Simulation summary

Ag2CdTe4Ti (space group I-42m)
functional: r2SCAN
remark: without LO-TO splitting
highest-frequency Γ mode without LO–TO splitting: 273 cm⁻¹

laitakarite (Bi4Se3)
functional: MACE-MPA-0+D3(BJ) (machine-learned potential)
remark: without LO-TO splitting
highest-frequency Γ mode without LO–TO splitting: 158 cm⁻¹

SrRh2B2N (space group I4/mmm), at 5 GPa
functional: PET-OMat-S (machine-learned potential)
remark: without LO-TO splitting
highest-frequency Γ mode without LO–TO splitting: 1171 cm⁻¹

CuK4O2STl (space group P4/mmm)
functional: MACE-MPA-0 (machine-learned potential)
remark: without LO-TO splitting
highest-frequency Γ mode without LO–TO splitting: 599 cm⁻¹

Hf2Mo3Pt (space group R-3m), on the lattice of Hf2Ta3Pt
functional: HSEsol
remark: without LO-TO splitting
highest-frequency Γ mode without LO–TO splitting: 253 cm⁻¹

Sr4N2HBr (space group R-3m)
functional: r2SCAN
remark: without LO-TO splitting
highest-frequency Γ mode without LO–TO splitting: 767 cm⁻¹

Ag2Cl3K (space group Immm)
functional: GAM
remark: without LO-TO splitting
highest-frequency Γ mode without LO–TO splitting: 193 cm⁻¹

BiCoS (space group Pmn2_1), +1.5% (010) biaxial strain
functional: HSE06
remark: without LO-TO splitting
highest-frequency Γ mode without LO–TO splitting: 332 cm⁻¹

Ir4Fe (space group R-3m)
functional: PBEsol
remark: without LO-TO splitting
highest-frequency Γ mode without LO–TO splitting: 285 cm⁻¹

HfNb2Mo3 (space group Amm2)
functional: PET-MAD-S 1.6 (machine-learned potential)
remark: without LO-TO splitting
highest-frequency Γ mode without LO–TO splitting: 223 cm⁻¹

P2SSe3Zr4 (space group Pm), under uniaxial strain of -1.5% in the [100] direction
functional: r2SCAN+D3(BJ)
remark: without LO-TO splitting
highest-frequency Γ mode without LO–TO splitting: 386 cm⁻¹

MgTiPd2 (space group Fm-3m), on the lattice of MgHfPd2
functional: HSE06
remark: without LO-TO splitting
highest-frequency Γ mode without LO–TO splitting: 251 cm⁻¹

Zr3As4 (space group I-43d)
functional: PBEsol
remark: without LO-TO splitting
highest-frequency Γ mode without LO–TO splitting: 237 cm⁻¹

Sb3AsNb4O16 (space group P1)
functional: HSE06
remark: without LO-TO splitting
highest-frequency Γ mode without LO–TO splitting: 942 cm⁻¹

GaMgNi2 (space group P4/mmm), using the MgPd2Ga cell parameters
functional: HISS
remark: doubtful: it relaxed to a cell whose proportions differ from the given one's by over 8%; without LO-TO splitting
highest-frequency Γ mode without LO–TO splitting: 269 cm⁻¹

LaRhAs (space group P63/mmc)
functional: PBEsol
remark: without LO-TO splitting
highest-frequency Γ mode without LO–TO splitting: 236 cm⁻¹

B19 PtV, under uniaxial strain of +4.5% in the [001] direction
functional: r2SCAN
remark: without LO-TO splitting
highest-frequency Γ mode without LO–TO splitting: 232 cm⁻¹

YVO4 (space group P4/nbm)
functional: PBEsol
remark: without LO-TO splitting
highest-frequency Γ mode without LO–TO splitting: 798 cm⁻¹
expt.: YVO4 (I41/amd): highest zone-centre phonon = 891 cm⁻¹ (powder, FT-Raman)

NiAs-type palladium monotelluride
functional: optB88-vdW
remark: without LO-TO splitting
highest-frequency Γ mode without LO–TO splitting: 155 cm⁻¹

BrO4P3 (space group P4/mmm)
functional: MACE-MPA-0 (machine-learned potential)
remark: without LO-TO splitting
highest-frequency Γ mode without LO–TO splitting: 420 cm⁻¹

copper selenophosphate (space group P-43m), biaxially strained by +1% in the (001) plane, cell otherwise fixed
functional: PBEsol
remark: without LO-TO splitting
highest-frequency Γ mode without LO–TO splitting: 299 cm⁻¹

ZrAuCu4 (space group F-43m), +1.6% biaxial strain in the (111) plane, other dimensions held
functional: PET-MAD-S 1.6 (machine-learned potential)
remark: without LO-TO splitting
highest-frequency Γ mode without LO–TO splitting: 316 cm⁻¹

Ag5BiF8 (space group C2/m)
functional: r2SCAN
remark: without LO-TO splitting
highest-frequency Γ mode without LO–TO splitting: 405 cm⁻¹

trichromium silicide (space group Fm-3m), using the Co3Si cell parameters
functional: r2SCAN
remark: doubtful; without LO-TO splitting
highest-frequency Γ mode without LO–TO splitting: 441 cm⁻¹